DFT results

| crystal | space group | case | experiment | functional | remark | result |
|---|---|---|---|---|---|---|
| tellurium(IV) oxide | P4₃2₁2, #96 | ε_biax = -1.6% in the (001) plane | unstrained TeO2 (P41212): refractive index 2.35; unstrained TeO2 (alpha, tetragonal paratellurite, P41212): electronic permittivity 5.38 (single crystal, along c, 300 K, FT-IR reflectance); unstrained TeO2 (paratellurite, P41212): size of the birefringence 0.16 (single crystal, at 589 nm) | PBE | - | softest optical mode frequency at q = 0 (negative if unstable) 56.03 cm-1; direction-averaged optical dielectric constant 5.695; polarization-averaged long-wavelength refractive index 2.386; birefringence (ne − no) 0.167 |
| Ti₂SnBa₃O₉ | P4/mmm, #123 | 8 GPa | - | PET-OMat-S (machine-learned potential) | - | cell volume per atom 13.0 A^3/atom |
| NbTa₃Li₂Na₂O₁₂ | R3, #146 | - | - | PBEsol | - | formation energy from the elements -2.71 eV/atom |
| ordered Sc₀.₇₅Al₀.₂₅N | Cmmm, #65 | ε_biax = +0.8% in the (001) plane | - | PET-OMAD-S (machine-learned potential) | - | cell volume per atom 10.6 A^3/atom |
| rock-salt gallium mononitride | - | under uniaxial strain of +1.6% in the [111] direction | - | GFN1-xTB (tight binding) | - | ΔE vs. the undeformed cell 1.391 meV/atom; uniaxial stress σ (positive in tension) 2.556 GPa |
| SnNiCu₂ | Amm2, #38 | ε_biax = +1% in the (001) plane | - | WC | - | average DOS within approximately ±0.2 eV of the Fermi level 0.436 states/eV per atom |
| TiLa₂CaO₆ | R-3, #148 | - | - | PBE | - | cell volume per atom 13.9 A^3/atom |
| NiMnInAl | P4/mmm, #123 | (001) in-plane biaxial strain of +3%, no out-of-plane cell relaxation | - | PBE | - | calculated band gap 0.00 eV |
| PbCu₂O₂ | C2/c, #15 | - | band gap 1.7 eV (powder, optical measurement) | PBE | - | calculated band gap 0.64 eV |
| WNbO₄ | Cmmm, #65 | +2.25% shear, axes [001] and [100] | - | PBEsol | - | avg. NN distance rNN 1.992 Å; shortest center-to-vertex distance in the O coordination polyhedron 1.957 Å; longest O–neighbour distance in the first coordination sphere 2.075 Å |
| RbAsF6 | R-3 | - | - | r2SCAN+D4 | - | static dielectric constant 4.4 |
| Al₆Ru₃Ti | Amm2, #38 | ε_biax = -1% in the (010) plane | - | r2SCAN | - | average DOS within approximately ±0.2 eV of the Fermi level 0.344 states/eV per atom; ΔE vs. the undeformed cell 3.054 meV/atom; average of the two in-plane principal stresses (tension taken as positive) -3.573 GPa |
| K4AgAuBiSb | Cm | - | - | PBEsol | - | mean distance d_avg of the 2 nearest atoms from the Bi site 2.746 Å |
| ordered SnS₁.₂₅Se₀.₇₅ | R3m, #160 | under uniaxial strain of -2.25% in the [1-100] direction | - | PBEsol | - | cell volume per atom 24.1 A^3/atom |
| Nb₃Al₃N₈ | R-3m, #166 | - | - | PBE | - | calculated band gap 0.86 eV |
| Ga4AsSb3 | Fmm2 | - | - | MACE-MPA-0 (machine-learned potential) | - | E − E(Pmm2 ordering) -2.326 meV/atom |
| HfTiCN | P4/mmm, #123 | ε_biax = +1.5% in the (001) plane | - | PBE | - | ε⊥ (normal to the (001) plane) -0.585 % |
| TiTaGe2 | Cmmm | at 5 GPa | - | r2SCAN | - | cell length a 3.598 Å; lattice parameter b 4.671 Å; lattice parameter c 7.538 Å; theoretical density 9.806 g/cm³; avg. NN distance rNN 2.586 Å; mean distance d_avg of the 12 nearest atoms from the Ta site 2.876 Å |
| YInAl2N4 | Pmm2 | - | - | PBEsol | - | formation energy from the elements -0.95 eV/atom |
| AgK₂SbCl₆ | Fm-3m, #225 | - | - | PBEsol | - | cell volume per atom 28.7 A^3/atom |
| ordered GaP₀.₅Sb₀.₅ | P-4m2, #115 | with the lattice vectors of In₂PSb | - | HSEsol | - | calculated band gap 0.00 eV |
| Mn2Co2N | P4/mmm | - | - | PBEsol | doubtful | formation energy from the elements -0.07 eV/atom |
| ordered Mg₀.₅Zn₀.₅O | P3m1, #156 | - | - | PBE | - | formation energy from the elements -2.09 eV/atom |
| NaLiAl2O4 | C2/m | - | - | PBEsol | - | G_VRH 100.5 GPa; Young's modulus (Voigt–Reuss–Hill average) 244.2 GPa; Hill-averaged Poisson ratio 0.215; aggregate compressional wave velocity VP 8.937 km s⁻¹; speed of sound (shear waves, polycrystal) 5.383 km s⁻¹ |